First-principles data

TaTi3Si2Ge2 [Pmmm] | LDA | atomic volume: 14.8 Å3/atom
Al8Mn4Ti [I4/mmm] | SevenNet-0 (machine-learned potential) | atomic volume: 14.2 Å3/atom
δ-AuSn [P63/mmc] | MACE-MPA-0 (machine-learned potential) | atomic volume: 23.8 Å3/atom; vs lab value: volume = 22.35 Å³/atom (diffraction)
TaBaTe3 [P63/mmc], 1.5 GPa | PET-OMAD-S (machine-learned potential) | atomic volume: 29.7 Å3/atom
Sc3Ga3WO12 [R3] | PET-OMAD-S (machine-learned potential) | atomic volume: 10.8 Å3/atom
wurtzite InSb [P63mc] | LAK | atomic volume: 37.7 Å3/atom; vs lab value: InSb (F-43m): volume = 34.12 Å³/atom (diffraction)
Y4GaAlAs6 [P3m1] | MACE-MPA-0 (machine-learned potential) | atomic volume: 30.6 Å3/atom
WHf [Pm-3m], (110)-plane biaxial strain: +0.8% | PET-OMAD-S (machine-learned potential) | atomic volume: 18.0 Å3/atom
InBSb2 [R3m], at 3 GPa | optB88-vdW | atomic volume: 26.0 Å3/atom
NbTaCN [P3m1] | LDA | atomic volume: 10.8 Å3/atom
TiO2 [P6222] | PBEsol | atomic volume: 19.7 Å3/atom; vs lab value: TiO2 (P42/mnm): volume = 10.41 Å³/atom (diffraction)
hcp copper [P63/mmc] | SevenNet-0 (machine-learned potential) | atomic volume: 11.8 Å3/atom; vs lab value: Cu (Fm-3m): volume = 11.79 Å³/atom (293 K, diffraction)
Sr2ZrTiO6 [Fm-3m], +2% biaxial strain in the (111) plane | PET-OMat-S+D3(BJ) (machine-learned potential) | atomic volume: 13.4 Å3/atom
otavite (CdCO3) [R-3c], -2.4% biaxial strain in the (10-10) plane | PBE+D3 | atomic volume: 11.5 Å3/atom; vs lab value: unstrained CdCO3 (R-3c): volume = 11.39 Å³/atom (diffraction)
A15 IrNb3, (001)-plane biaxial strain: -1.2% | r²SCAN | atomic volume: 16.8 Å3/atom; vs lab value: unstrained IrNb3 (Pm-3n): volume = 16.92 Å³/atom (diffraction)
Au5HCl4 [I4/mmm], 1.5 GPa | rVV10 | atomic volume: 22.9 Å3/atom
Ga3In4As7 [R3m], ordering with R3m symmetry, 43% of pairs unlike | PBE | atomic volume: 27.2 Å3/atom
Zn3Au [Pm-3m] | PBE+D3(BJ) | atomic volume: 14.6 Å3/atom; vs lab value: Zn3Au (Pm-3n): volume = 15.43 Å³/atom (diffraction)
cubic lead titanate [Pm-3m] | PBE | atomic volume: 12.5 Å3/atom; vs lab value: PbTiO3 (P4mm): volume = 12.63 Å³/atom (diffraction)
ZnZr2 [I4/mmm] | WC | atomic volume: 19.7 Å3/atom
NaPAsI [P4mm] | PBEsol | atomic volume: 29.0 Å3/atom
ZrHf3S6Se2 [Pm], (001)-plane biaxial strain: +4.5% | PET-MAD-S 1.6+D3(BJ) (machine-learned potential) | atomic volume: 24.6 Å3/atom
MoWS2Se2 [Pm], (001)-plane biaxial strain: -1.5% | GFN1-xTB (tight binding) (remark: doubtful: it relaxed to a cell whose proportions differ from the given one's by over 8%) | atomic volume: 17.6 Å3/atom
CuNi4Co3 [P3m1], (10-10)-plane biaxial strain: -1% | PBEsol | atomic volume: 10.4 Å3/atom